DFT results

formula; symmetry; system; method; remark; result; experiment
tetragonal Hf2Pd; I4/mmm; -; LDA; -; "density of states within about 0.2 eV of the Fermi level 0.566 states/eV per atom; mean Fermi velocity 5.049 10⁵ m/s"; -
rhombohedral SnGeTe2; R-3m; -; MACE-MPA-0 (machine-learned potential); -; volume 29.8 Å³/atom; -
BiTeCl; -; nanosheet, +1.6% uniaxial strain along the shortest lattice vector; PBEsol; doubtful; ionization potential 5.90 eV; -
tetragonal LiTaO3; P4/mbm; -; PBEsol; -; bulk modulus 160 GPa; LiTaO3 (trigonal, R3c): bulk modulus 126.36 GPa (298 K, Hill average of measured adiabatic single-crystal elastic constants)
moissanite-6H (SiC); -; uniaxial strain ∥ [11-20]: -0.5%; MEAM (force field); -; "energy relative to the unstrained cell 0.286 meV/atom; uniaxial stress, positive in tension -1.759 GPa"; -
monoclinic ZrTiO4; Cm; uniaxial strain ∥ [010]: -1.6%; PET-OMAD-S (machine-learned potential); -; volume 13.2 Å³/atom; -
tetragonal BaMnSn2; I4/mmm; -; RPBE; -; "density of states within about 0.2 eV of the Fermi level 0.793 states/eV per atom; largest spin moment on one atom 3.768 μB"; -
tetragonal Y3Si6N11; P4bm; -0.5% (001) biaxial strain; PBEsol; -; "lattice constant a 9.840 Å; lattice constant c 4.856 Å; density 4.163 g/cm³; mean distance to the nearest neighbour 1.810 Å; shortest distance from Si to its first shell of neighbours 1.674 Å; longest distance from Si to its first shell of neighbours 1.751 Å"; -
monoclinic AlGaNAs; Pc; -; PET-MAD-S 1.6 (machine-learned potential); without LO-TO splitting; highest zone-center phonon 783 cm-1; -
trigonal Pb7Si; P3m1; -; r²SCAN; -; calculated band gap 0.00 eV; -
hexagonal InAlSn4N2; P-6m2; -; SevenNet-0 (machine-learned potential); -; lowest optical phonon at the zone centre (negative if imaginary) -31.56 cm⁻¹; -
tetragonal AlNbRu6; P4/mmm; -; WC; -; density of states within about 0.2 eV of the Fermi level 1.316 states/eV per atom; -
Mg3ZnO4; R-3m; -0.75% biaxial strain in the (10-10) plane; PBEsol; -; volume 9.3 Å³/atom; -
monoclinic Ga4Al2P5Sb; Cm; +0.8% (010) biaxial strain; MACE-MPA-0 (machine-learned potential); -; "energy relative to the unstrained cell 1.326 meV/atom; mean in-plane stress, positive in tension 1.197 GPa"; -
Li2TaNbO6; P4/m; -; PBEsol; -; lowest optical phonon at the zone centre (negative if imaginary) -199.4 cm⁻¹; -
rhombohedral GaScCl6; R3; -; HSE06; -; calculated smallest direct gap 4.809 eV; -
tetragonal CuAlTi2O6; P4/mmm; -; PBE; -; "density 4.218 g/cm³; mean distance to the nearest neighbour 2.037 Å; lattice constant a 3.833 Å; lattice constant c 7.564 Å; mean distance from the Cu site to its 20 nearest neighbours 3.065 Å"; -
corundum-type Mg4Ta2O9; P-3c1; -; HSE06@PBE; -; calculated smallest direct gap 6.183 eV; -
tetragonal SnGe2Te3; P4/mmm; at 2 GPa; PBE; -; calculated band gap 0.00 eV; -
tetragonal YPtBi; P42/mmc; -; SevenNet-0 (machine-learned potential); -; "elastic constant C44 17.76 GPa; Poisson's ratio (Hill average) 0.393; longitudinal speed of sound in a polycrystal 3.406 km/s; transverse speed of sound in a polycrystal 1.432 km/s; elastic Debye temperature 162.4 K"; YPtBi (F-43m): Debye temperature 222 K (single crystal, calorimetric, relaxation calorimetry)
orthorhombic CeAu4Si2; Cmmm; +1.5% (100) biaxial strain; PBE; doubtful; "density of states within about 0.2 eV of the Fermi level 1.270 states/eV per atom; spin polarisation near the Fermi level 68.47 %"; -
AuAlSe2; -; nanosheet, in-plane ε_xx = ε_yy = +1.5%; rSCAN; -; "energy relative to the unstrained cell 3.085 meV/atom; mean in-plane stress, positive in tension 0.749 N/m"; -
trigonal SnO2; P3121; -0.5% (10-10) biaxial strain; PBE; doubtful; hole mass (harmonic mean over directions) 7.690 m_e; -
cubic Co4B6O13; I-43m; -; r²SCAN; -; magnetic moment 0.00 μB/atom; -
monoclinic PdPtGeSi; Pm; -4.5% (100) biaxial strain, out-of-plane dimension fixed; PBE; -; "density of states at the Fermi level 0.239 states/eV per atom; energy relative to the unstrained cell 75.14 meV/atom; mean in-plane stress, positive in tension -19.05 GPa"; -
tetragonal NbO2; I41/a; uniaxial strain ∥ [001]: -1.6%; r²SCAN; -; mean transverse strain 0.548 %; -
tetragonal Al2AsSb; P-4m2; uniaxial strain ∥ [110]: -2%; PET-MAD-S 1.6 (machine-learned potential); -; volume 26.0 Å³/atom; -
ZrTiSnSe6; -; sheet; PBEsol; -; ionization potential 5.58 eV; -
orthorhombic InBAsP; Pmm2; -; PET-OMat-S (machine-learned potential); without LO-TO splitting; highest zone-center phonon 580 cm-1; -
trigonal B2NP; P3m1; uniaxial [1-100] strain of +1%, laterally clamped; GFN1-xTB (tight binding); -; "energy relative to the unstrained cell 1.180 meV/atom; uniaxial stress, positive in tension 4.128 GPa"; -
ZrTi2N3; P-3m1; -; MACE-MPA-0 (machine-learned potential); -; volume 10.5 Å³/atom; -
monoclinic InTeI; P21/c; -; r2SCAN+D3(BJ); -; "density 5.599 g/cm³; mean distance to the nearest neighbour 2.893 Å; lattice constant a 7.693 Å; lattice constant b 8.125 Å; lattice constant c 7.718 Å; β of the conventional cell 114.7 °"; density 5.07 g/cm³ (monoclinic, experimental density, not X-ray), a = 8.076, b = 7.731, c = 8.407 Å (on the paper's own axes)